When GeLa<sub>18</sub>Mn<sub>8</sub>Sb<sub>36</sub> [C2, No. 5] is calculated with r²SCAN, the mean atomic volume is 29.8 Å^3/atom.
When spinel zinc indate [Fd-3m, No. 227] is calculated with r2SCAN+U, the calculated energy band gap is 1.92 eV.
When Ag<sub>2</sub>Bi<sub>2</sub>La [Cmcm, No. 63] is calculated with r²SCAN, the elongation of the equilibrium crystal shape is 1.02, the flatness of the equilibrium crystal habit is 1.004, the surface area fraction of the dominant form on the equilibrium crystal shape is 37 %, the area-weighted mean surface energy from the Wulff construction is 0.68 J m⁻², the formation energy at a particle size of 5 nm is -0.373 eV atom⁻¹ and the equilibrium crystal shape (ECS) sphericity Ψ is 0.94.
We ran r2SCAN+rVV10 on Sr2Cu2CoO2Se2 [I4/mmm] and found that its average electron effective mass is 1.44 m_0.
We ran r2SCAN+rVV10 on Pt2Te [P63/mmc] and found that its magnetic moment is 0.00 μB/atom.
When CrO<sub>7</sub>P<sub>2</sub>(001) surface [P2<sub>1</sub>, No. 4] is calculated with the study of adsorption in HSE06 (starting from r2SCAN+rVV10's structures), the energy of adsorption of CO from the Heyd–Scuseria–Ernzerhof (HSE06) functional is -0.75 eV.
We ran r2SCAN+rVV10 on ordered BeTe<sub>0.6</sub>Se<sub>0.4</sub> [I-4m2, No. 119] and found that its mean atomic volume is 20.2 Å^3/atom.
When NiPt<sub>2</sub>Sn [I4/mmm, No. 139] is calculated with r²SCAN (remark: the magnetic order is undecided), the max. atomic moment is 0.38 μB, the magnetization is 0.00 T, the spin polarization ratio at the Fermi energy (absolute value) is 0.00 % and the FM stabilisation energy against the most favourable competing order is -4 meV per magnetic atom.
When AlCdSbSe [R3m, No. 160] is calculated with HSE06+D3, the mean atomic volume is 27.8 Å^3/atom.
When the (01-12) surface of Ti5Hg2C3 [R-3m] is calculated with PBEsol, the electron work function is 4.08 eV.
When ε-silver vanadium oxide is calculated with r2SCAN+rVV10, the E<sub>form</sub> is -2.15 eV atom⁻¹.
When LiS<sub>2</sub>Y [R-3m, No. 166] is calculated with HSE06, the calculated energy band gap is 2.84 eV.
We ran r²SCAN on Au<sub>2</sub>Nb<sub>3</sub>(001) surface [I4/mmm, No. 139] and found that its energy of fluorine adsorption with the regularized-restored SCAN (r²SCAN) functional is -0.81 eV.
When orthorhombic platinum monogermanide(111) surface (slab: large) is calculated with r²SCAN, the energy of hydrogen adsorption with the regularized-restored SCAN (r²SCAN) functional is -0.53 eV, the energy of oxygen adsorption with the regularized-restored SCAN (r²SCAN) functional is 0.05 eV and the E<sub>ads</sub>(H) − E<sub>ads</sub>(O) (r2SCAN) is -0.58 eV.
When a neutral Al vacancy in Al<sub>2</sub>SiTe [I-42d, No. 122] (μ_Al at the Al-rich limit) is calculated with r²SCAN, the ΔE<sub>f</sub> is 2.67 eV.
When CrB-type GaLa is calculated with r2SCAN+rVV10, the calculated energy band gap is 0.00 eV.
We ran r2SCANh on ordered BeSn<sub>0.875</sub>Ge<sub>0.125</sub>As<sub>1.5</sub>P<sub>0.5</sub> [P1, No. 1] and found that its E<sub>form</sub> is -0.27 eV atom⁻¹.
We ran r²SCAN on N<sub>32</sub>Sr<sub>32</sub>V<sub>7</sub>Zr [P1, No. 1] (remark: the magnetic order is undecided) and found that its max. atomic moment is 0.03 μB and its magnetization is 0.01 T.
We ran r²SCAN on CN<sub>3</sub>Zr<sub>4</sub> [Pm-3m, No. 221] and found that its ρ is 7.07 g/cc, its energy relative to the most stable decomposition products is 5 meV atom⁻¹, its cohesive energy E<sub>c</sub> is 7.33 eV atom⁻¹ and its electronic DOS g(E<sub>F</sub>) is 0.29 per eV per atom.
We ran r²SCAN on HHf<sub>30</sub>N<sub>24</sub>Sc<sub>6</sub> [P1, No. 1] (non-spin-polarized) and found that its mean atomic volume is 13.6 Å^3/atom.
We ran r²SCAN on Ca4LaO(BO3)3 [Cm] and found that its high-frequency relative permittivity is 3.05, its wavenumber of the lowest optical phonon at the Γ point is 18 cm^-1 and its highest optical phonon frequency for q → 0 including the nonanalytic term is 1358 cm^-1.
We ran HSE06 on BiS<sub>6</sub>Y<sub>3</sub> [P2<sub>1</sub>/m, No. 11] and found that its calculated smallest direct gap is 2.66 eV and its calculated band gap with SOC is 2.04 eV.
We ran r²SCAN on Ca<sub>3</sub>Ni<sub>4</sub>Sn<sub>4</sub> [I-43m, No. 217] and found that its magnetic moment is 0.13 μB/atom.
When CaCd7O8 [P-6m2] is calculated with HSE06, the E<sub>form</sub> is -1.27 eV atom⁻¹.
When interstitial Zn in Zn4SeS3 [R3m] is calculated with r2SCAN, against HSE06's band edges, the defect donor level below the conduction band edge is 0.71 eV and the distance of the deepest charge transition level from the closer band edge is 0.71 eV.
When Ge-site Bi in Ag<sub>2</sub>GeHgS<sub>2</sub>Te<sub>2</sub> [C2, No. 5] is calculated with the study of a defect (r2SCAN+rVV10, along one configuration coordinate), the full width at half maximum of the defect emission at room temperature is 0.33 eV and the Huang–Rhys parameter S of the defect center is 42.7.
We ran r²SCAN on the (061) surface of Zr2Zn2Al [Cmmm] and found that its electron work function is 4.01 eV.
We ran HSE06 on magnesium metaniobate [P4<sub>2</sub>/mnm, No. 136] and found that its E<sub>form</sub> is -2.80 eV atom⁻¹. When MgNb2O6 (Pbcn) is measured, the formation enthalpy is -2576 kJ/mol, or -2.966 eV/atom (powder, DSC heat of reaction of MgO with Nb2O5).
When BaCuScTe<sub>3</sub> [Cmcm, No. 63] is calculated with r²SCAN, the E<sub>form</sub> is -1.36 eV atom⁻¹.
When the (111) surface of Ca5Al2Si3O14 [C2/c] is calculated with r²SCAN (remark: perhaps lowered by a distortion), the E<sub>surf</sub> is 1.32 J m⁻².
We ran HSE06 on HfNa<sub>2</sub>Te<sub>3</sub> [C2/m, No. 12] and found that its calculated energy band gap is 1.55 eV.
We ran derived from HSE06, and from the study of doping limits (r2SCAN+rVV10, against HSE06's band edges) on AgCuZnSnSe4 [I-4] and found that its width of the Fermi-level window between the doping limits is 0.52 eV.